In2Ga2AsBi3 in No. 160 was studied in PBE+D3(BJ), where its bulk modulus B0 equals 41 GPa.

Ga2Al3BN6 in P3m1 was studied in MACE-MPA-0 (machine-learned potential), where its softest optical mode frequency at q = 0 (negative if unstable) equals 78.83 cm-1.

Within vdW-DF2, Ba2RuNbO6 in No. 123 is found to have an electronic DOS in a window of about ±0.2 eV centered on the Fermi energy of 0.290 states/eV per atom, a spin polarisation near the Fermi level of -44.24 % and a largest single-site spin moment (m_max) of 0.810 μ_B.

MnFeCoNi in No. 25 was studied in DFT-PBEsol, where its electronic DOS in a window of about ±0.4 eV centered on the Fermi energy equals 1.249 states/eV per atom and its largest single-site spin moment (m_max) equals 2.241 μ_B.

Within PBE+D4, ordered Mg0.2Cd0.8Se0.6Te0.4 in No. 160 (remark: doubtful: it includes the strain energy of another functional's geometry) is found to have a ΔHf of -0.6 eV/atom.

In the lab, unstrained FeAl (Pm-3m) shows an ordered moment of 0 μB (for Fe). FeAl in Pm-3m (+1% biaxial strain in the (110) plane) was studied in DFT-PBEsol, where its electronic DOS in a window of about ±0.2 eV centered on the Fermi energy equals 1.082 states/eV per atom, its Fermi-surface average of vF equals 3.131 10⁵ m/s, its spin polarisation near the Fermi level equals -74.61 %, its largest single-site spin moment (m_max) equals 0.744 μ_B and its energy difference ΔE with respect to the unstrained lattice equals 2.893 meV per atom.

CdZnSnO4 in Imma was studied in DFT-PBEsol, where its a equals 6.171 Å, its b lattice parameter equals 6.414 Å, its c lattice constant equals 9.069 Å, its theoretical density equals 6.670 g cm⁻³, its average nearest-neighbor distance equals 2.055 Å and its minimum distance from O to its nearest neighbors equals 1.974 Å.

rock-salt BaSe in Fm-3m was studied in DFT (r2SCAN), where its G_VRH equals 22.90 GPa, its Hill Young's modulus EH equals 57.38 GPa, its C11 equals 88.08 GPa, its C12 equals 14.01 GPa and its C44 equals 16.42 GPa.

Within DFT-PBE, monoclinic Ga2Se3 (biaxially strained by -1.5% in the (100) plane, cell otherwise fixed) is found to have an energy difference ΔE with respect to the unstrained lattice of 3.500 meV per atom and a direction-averaged in-plane stress σip (positive for tension) of -1.247 GPa.

Within DFT-PBEsol, Sc2GaAlS5O in Cm is found to have an electron effective mass m* of 0.46 m_0.

ordered In0.5Ga0.5S in No. 187 ((0001) in-plane biaxial strain of +4.5%) was studied in PBE0@PBE, where its theoretical smallest direct gap equals 1.615 eV.

In3GaSe4 in P3m1 (+1% biaxial strain in the (0001) plane) was studied in rev-vdW-DF2, where its energy difference ΔE with respect to the unstrained lattice equals 1.315 meV per atom and its direction-averaged in-plane stress σip (positive for tension) equals 0.720 GPa.